DFT results

| Formula | Symmetry | Case | expt. | Theory | Volume [A^3/atom] |
|---|---|---|---|---|---|
| SnAg₂Se₂Te | #36 | at 0.5 gigapascals | - | HSE06 | 30 |
| PbCd₃Sn₄Se₂Te₆ | #6 | - | - | PET-OMAD-S (machine-learned potential) | 28 |
| Cu₂Pd₃Mg | #164 | +4.5% biaxial strain parallel to (101̄0) | - | PET-OMAD-S (machine-learned potential) | 14 |
| W2Ta2C3 | C2/m | - | - | MACE-MPA-0 (machine-learned potential) | 12 |
| BaRh2B2 | I4/mmm | - | volume 17.24 Å³/atom (diffraction) | LDA | 17 |
| Nb₇V₂ | #12 | at 2 gigapascals | - | MACE-MPA-0 (machine-learned potential) | 17 |
| MgSbTe₂I | #12 | - | - | mBEEF | 34 |
| AlCuPtY₃Mg₃ | #174 | - | - | MACE-MPA-0 (machine-learned potential) | 22 |
| ordered Cd₀.₂₅Hg₀.₇₅S | #160 | - | - | Stillinger-Weber (force field) | 25 |
| TiRu₂HfN₂ | #6 | - | - | r²SCAN | 12 |
| tetragonal calcium titanate | #140 | +1.5% strain applied along the [110] axis | unstrained CaTiO3 (I4/mcm): volume 11.76 Å³/atom (298 K, diffraction) | rigid-ion Morse (force field) | 11 |
| AgPd | #59 | - | - | LDA | 15 |
| AuFeHfSi₂ | #119 | - | - | WC | 15 |
| MgSrSi | #62 | +2% strain applied along the [100] axis | - | HSE06 | 26 |
| Os₂SrO₆ | #193 | - | - | SCAN | 14 |
| Ni₇Co₂Mn₃ | #47 | at 4 gigapascals | - | MACE-MPA-0 (machine-learned potential) | 11 |
| Ba2Mg4GaSn3 | P-4m2 | +1% uniaxial strain along [001] | - | r²SCAN | 28 |
| Ga₃InN₂As₂ | #156 | - | - | PBEsol | 18 |
| AlCo₄Nb | #216 | - | - | r²SCAN | 12 |
| orthorhombic cesium lead bromide | - | - | volume 39.66 Å³/atom (293 K, diffraction) | r²SCAN | 38 |
| TiZrSnBaO₆ | #99 | - | - | MACE-MPA-0 (machine-learned potential) | 15 |
| Hf₆C | #162 | - | - | LDA | 19 |
| W3GaC2 | P63/mmc | - | - | LDA | 12 |
| Sn₂NiCu₄Ag | #6 | - | - | WC | 15 |
| MoCe₂O₆ | #121 | - | - | PET-OMat-S (machine-learned potential) | 16 |
| CuTa₉ | #65 | at 4.5 gigapascals | - | PET-OMAD-S (machine-learned potential) | 17 |
| BiLa₄S₇ | #115 | at 2 gigapascals | - | HSE06 | 23 |
| alpha-krypton difluoride | #139 | at 2 gigapascals | - | HSE06+D3 | 17 |
| Ru₂SrO₆ | #162 | - | - | PET-OMAD-S (machine-learned potential) | 13 |
| Hf3Rh2AuAl3 | P-62m | - | - | MS-B86bl | 17 |
| Li₂MgSiS₄ | #121 | - | - | HSE06 | 20 |
| W₃TaSe₈ | #44 | +1% strain applied along the [100] axis | - | r2SCAN+D3(BJ) | 21 |